crystal & space group & case & method & remark & result & observed \\
\hline
Ta2O5 & Pmmn & -1% uniaxial strain along [001] & GGA-PBEsol & - & volume per atom 13.7 A^3/atom & unstrained Ta2O5 (Pmmm): volume 12.73 Å³/atom (diffraction) \\
ZnCa$_{2}$NAs & P2$_{1}$/m & - & PET-OMat-S (machine-learned potential) & - & compression modulus 58 GPa & - \\
Al$_{3}$NAs$_{2}$ & Imm2 & - & r²SCAN & - & volume per atom 17.8 A^3/atom & - \\
Ni$_{2}$FeTa & I4/mmm & - & BEEF-vdW & - & volume per atom 12.7 A^3/atom & - \\
Zr4Hf4SiGe3 & I4mm & - & r²SCAN & without LO-TO splitting & maximum zone-center phonon frequency (no LO-TO splitting) 323 cm-1 & - \\
Ge$_{3}$Si$_{11}$ & R3m & +2.4% axial strain along [1-100] at fixed cross-section & GGA-PBEsol & - & wavenumber of the lowest-lying optical phonon at the Brillouin zone centre (negative if imaginary) 51.89 cm-1 & - \\
Zr2Ru3IrSi3 & Amm2 & - & HSE12 & - & DOS within ~0.2 eV of E$_{F}$ 0.258 states/eV per atom & - \\
HgBa$_{2}$O$_{2}$Cl$_{2}$ & C2/m & - & GGA-PBEsol & - & wavenumber of the lowest-lying optical phonon at the Brillouin zone centre (negative if imaginary) 70.52 cm-1; average ε$_{∞}$ 3.706; static refractive index n(0) averaged over directions 1.925 & - \\
K2GeClBr3 & Immm & on the lattice of Rb2GeClBr3 & r²SCAN & - & computed band-gap energy 1.40 eV & - \\
Zr$_{2}$Se & P6$_{3}$/mmc & under biaxial strain of +1% in the (11-20) plane & PET-MAD-S 1.6 (machine-learned potential) & without LO-TO splitting & maximum zone-center phonon frequency (no LO-TO splitting) 224 cm-1 & - \\
Sc2PbTiO6 & R3 & +2.4% biaxial strain in the (0001) plane & GGA-PBEsol & - & static ε$_{r}$ 36.5 & - \\
TeBiI & P3m1 & - & rVV10 & without LO-TO splitting & maximum zone-center phonon frequency (no LO-TO splitting) 143 cm-1 & highest zone-centre phonon 150 cm⁻¹ (trigonal layered ambient-pressure phase, single crystal, polarised Raman spectroscopy) \\
Cu$_{3}$Li & Pmm2 & same cell size and shape as PdCu$_{3}$ & revTPSS & doubtful & ⟨v$_{F}$⟩ 8.427 10⁵ m/s & - \\
Nb & Cccm & - & r²SCAN & - & volume per atom 18.5 A^3/atom & Nb (Im-3m): volume 17.98 Å³/atom (diffraction) \\
potassium sulfide (K$_{2}$S) & Fm-3m & - & GW (G0W0 from LDA) & - & computed band-gap energy 4.13 eV & - \\
AgYSrSe$_{3}$ & Cmcm & - & r2SCAN-L & - & m$_{h}$* (harmonic average over directions) 0.498 m_0 & - \\